{"formula": "smithsonite (ZnCO3)", "sg": "R-3c", "case": "+1.5% uniaxial strain along [1-100]", "xc": "PBEsol+U", "calculated bandgap [eV]": 3.92}
{"formula": "hexagonal MoN2Nb", "sg": "P-6", "case": "-0.5% uniaxial deformation along [11-20]", "xc": "DFT (PBEsol)", "calculated bandgap [eV]": 0.00}
{"formula": "orthorhombic HfLaNO2", "sg": "Pmma", "expt.": "HfLaNO2 (Pnma): band gap = 3.35 eV", "xc": "RPBE", "calculated bandgap [eV]": 1.42}
{"formula": "wurtzite FH4N", "case": "[1-100], [0001] shear strain component = +2.25%", "xc": "HSE06@PBE", "calculated bandgap [eV]": 7.96}
{"formula": "tetragonal O7OsSr3Zr", "sg": "I4mm", "xc": "DFT (PBEsol)", "calculated bandgap [eV]": 0.00}
{"formula": "trigonal Mo2S3Se", "sg": "P3m1", "expt.": "Mo2S3Se (alloy, P63/mmc): optical gap = 1.79 eV (1 layer, photoluminescence)", "xc": "HSE06@PBE", "calculated bandgap [eV]": 1.16}
{"formula": "monoclinic AlGa3P4", "sg": "Cm", "case": "+1.5% equibiaxial strain in (001)", "xc": "HSE06@PBE", "calculated bandgap [eV]": 1.99}
{"formula": "orthorhombic Ba2BiO6Ta", "sg": "Pmm2", "expt.": "Ba2BiO6Ta (R-3): band gap = 3.2 eV (film, 40 nm, optical absorption)", "xc": "HSE06@PBE", "calculated bandgap [eV]": 3.04}